Simulation summary

Crystal & Space group & lab value & Theory & Result \\
\hline
ZnMoN2 & P63/mmc & - & r²SCAN & shear modulus G 107 GPa; Young's modulus of elasticity 284 GPa \\
strontium lanthanum iron oxide SrLaFeO4 & I4mm & - & r2SCAN+U & enthalpy of formation -2.9 eV/atom \\
Tl2TeBr6 & I4/m & - & rev-vdW-DF2 & enthalpy of formation -0.6 eV/atom \\
K3FeIF5 & P4/m & - & HSE & spin-alignment-induced bandgap narrowing in HSE06 1.43 eV; Eg (HSE06, FM) 2.46 eV \\
rubidium hafnium oxide Rb2HfO3 & C2/m & - & r²SCAN & total magnetic moment per atom 0.0 μB/atom \\
HfNiAl4 intermetallic & Cmcm & - & GGA-PBE & total magnetic moment per atom 0.0 μB/atom \\
B2 caesium chloride & - & bulk modulus = 18.2 GPa (CsCl type, 300 K, adiabatic) & PBEsol, Reuss's bound at 300 K & PBEsol-calculated K_Reuss at room temperature 14.6 GPa \\
VFeSb & Cmcm & - & r²SCAN & density ρ 8.23 g/cm3; ΔE vs. competing phases 313 meV per atom; crystal binding energy relative to isolated atoms 3.83 eV/atom; density of states at the Fermi energy 0.75 per eV per atom \\
alpha-strontium orthophosphate & R-3m & - & r²SCAN & total magnetic moment per atom 0.0 μB/atom \\
sodium barium titanium oxide Na2BaTiO4 & I-42m & - & r²SCAN & total magnetic moment per atom 0.0 μB/atom \\
CuGeSeI & P3m1 & - & DD-r2SCANH with spin-orbit coupling & calculated band gap 0.9 eV \\
CuV2O6 & P21/c & CuV2O6 (triclinic, P-1): ordered moment = 0.7 μB (for Cu, 0 K, powder neutron diffraction with NMR extrapolation) & r2SCAN+U & largest atomic magnetic moment 0.62 Bohr magnetons; net magnetization 0.00 T; magnetic energy difference ΔE = E_other − EFM (lowest-energy other order) -66 meV per magnetic atom \\
rubidium vanadium bromide RbVBr3 & C222_1 & RbVBr3 (P63/mmc): volume = 29.85 Å³/atom (diffraction) & r2SCAN+rVV10 & volume per atom 29 Å³ per atom \\
lanthanum titanium oxide La2TiO5 & Pnma & - & r²SCAN & calculated minimum direct energy gap 4.00 eV \\
sodium nickel oxide Na2NiO2 & Cmc2_1 & - & r2SCAN+rVV10 & incompressibility 85 GPa \\
Ta3Ni4IrPt2 intermetallic & Pmmn & - & r²SCAN & shear modulus G 80 GPa; Young's modulus of elasticity 217 GPa \\
rubidium lanthanum fluoride RbLa2F7 & P-1 & - & GGA-PBE & density ρ 3.96 g/cm3; crystal binding energy relative to isolated atoms 5.55 eV/atom \\
iron nickel germanide Fe5Ni4Ge4 & P-43m & - & r²SCAN & calculated band gap 0.0 eV \\
europium nickel ruthenium boride EuNi2Ru2B4 & P4_2 & - & GGA-PBE & incompressibility 195 GPa \\
potassium lithium fluoride KLiF2 & Pna2_1 & - & HSE & calculated band gap 8.7 eV \\
strontium manganese aluminum oxide Sr2MnAlO5 & Ima2 & - & r2SCAN+U & total magnetic moment per atom 0.0 μB/atom \\
ScRe2 intermetallic & Fd-3m & - & r²SCAN & enthalpy of formation -0.3 eV/atom \\
Na8Pd9Pb3 intermetallic & R-3m & - & GGA-PBE & enthalpy of formation -0.1 eV/atom \\
CaAu2 intermetallic & Fd-3m & CaAu2 (Imma): volume = 21.88 Å³/atom (diffraction) & GGA-PBE & volume per atom 22 Å³ per atom \\